Simulation summary

| formula | symmetry | case | expt. | method | remark | highest phonon wavenumber at q = 0 (without LO–TO splitting) [cm-1] |
|---|---|---|---|---|---|---|
| ZnAuYLa | F-43m | - | - | PBEsol+SOC | without LO-TO splitting | 131 |
| ordered Mn<sub>2</sub>Ga<sub>0.5</sub>Al<sub>0.5</sub> | Cmmm | - | - | HSE | without LO-TO splitting | 371 |
| CrMo<sub>2</sub>S<sub>2</sub>Se<sub>4</sub> | P3m1 | - | - | rVV10 | not the ground state; doubtful; without LO-TO splitting | 429 |
| ordered In<sub>0.4</sub>Ga<sub>0.4</sub>Al<sub>0.2</sub>P | I-4m2 | - | - | PET-OMat-S (machine-learned potential) | without LO-TO splitting | 425 |
| CdFr<sub>2</sub>H<sub>4</sub> | I4/mmm | on the lattice of Fr2MgH4 | - | SOGGA | without LO-TO splitting | 1072 |
| Ag<sub>3</sub>Pt | P4/mmm | - | - | PET-OMAD-S (machine-learned potential) | without LO-TO splitting | 182 |
| scheelite-type LuVO4 | I41/a | - | highest zone-centre phonon 830 cm⁻¹ (Raman) | GGA-PBEsol | without LO-TO splitting | 827 |
| Ga4Te3Se | P3m1 | at 4.5 GPa | - | r²SCAN+D3(BJ) | without LO-TO splitting | 316 |
| SrBaRbO<sub>6</sub>Cl | R3m | - | - | GGA-PBEsol | without LO-TO splitting | 671 |
| ordered ScTe<sub>0.5</sub>S<sub>0.5</sub> | R-3m | - | - | GGA-PBEsol | without LO-TO splitting | 352 |
| GePb9 | R3m | - | - | r²SCAN | without LO-TO splitting | 159 |
| SrNiF6 | R-3m | at 12 GPa | - | GGA-PBEsol | without LO-TO splitting | 674 |
| Ga<sub>2</sub>Cu<sub>2</sub>ScY | P-3m1 | at 3 GPa | - | GGA-PBEsol | without LO-TO splitting | 254 |
| Fr2AgGaF6 | Fm-3m | - | - | HSE | without LO-TO splitting | 498 |
| Ga<sub>2</sub>AuAgBa | Imm2 | - | - | GGA-PBEsol | without LO-TO splitting | 185 |
| Cd<sub>2</sub>KBO<sub>3</sub>BrCl | R3 | - | - | MACE-MPA-0 (machine-learned potential) | without LO-TO splitting | 1190 |
| ZnNiCoZr | F-43m | +0.5% uniaxial strain along [111] | - | r²SCAN | without LO-TO splitting | 235 |
| Sn<sub>2</sub>AgNi<sub>2</sub>Pd | Cmmm | +1.6% biaxial strain in the (100) plane | - | PET-OMat-S (machine-learned potential) | without LO-TO splitting | 225 |
| I4 In1 K1 Rb2 | P2/m | - | - | r²SCAN | without LO-TO splitting | 109 |
| ZrIrCoAl | F-43m | - | - | HSE | without LO-TO splitting | 280 |
| SrPb2Se3 | P-3m1 | - | - | GGA-PBEsol | without LO-TO splitting | 163 |
| Ba2GaO3Br | P4/nmm | on the lattice of Ba2InO3Br | - | GGA-PBEsol | without LO-TO splitting | 624 |
| clausthalite (lead selenide) | - | +1% biaxial strain in the (110) plane, other dimensions held | unstrained PbSe (Fm-3m): zone-centre TO phonon 44 cm⁻¹ (300 K) | r²SCAN+rVV10 | without LO-TO splitting | 37 |
| Ba2Sc2O5 | C2/m | - | - | r²SCAN | without LO-TO splitting | 614 |
| Al<sub>2</sub>Hg | Fm-3m | on the lattice of AuAl2 | - | PET-OMat-S (machine-learned potential) | without LO-TO splitting | 272 |
| V4Cu2CN | P-3m1 | - | - | PET-OMAD-S (machine-learned potential) | without LO-TO splitting | 730 |
| GaAl<sub>2</sub>Ag<sub>3</sub>Sc<sub>3</sub>Li<sub>3</sub> | Imm2 | +1% biaxial strain in the (001) plane, other dimensions held | - | PET-MAD-S 1.6 (machine-learned potential) | without LO-TO splitting | 380 |
| AlAg<sub>8</sub> | I4/mmm | -1.5% biaxial strain in the (110) plane | - | EAM (force field) | without LO-TO splitting | 228 |
| ordered AlP<sub>0.75</sub>As<sub>0.25</sub> | P3m1 | - | - | rev-vdW-DF2 | without LO-TO splitting | 450 |
| ordered Hg<sub>0.75</sub>Cd<sub>0.25</sub>S<sub>0.5</sub>Se<sub>0.5</sub> | Cmm2 | on the lattice of Hg3ZnS2Se2 | - | LDA | without LO-TO splitting | 301 |
| AuAg<sub>2</sub>Ti | I4/mmm | - | - | WC | without LO-TO splitting | 223 |
| ZrMoS4 | Pm | - | - | rVV10 | without LO-TO splitting | 368 |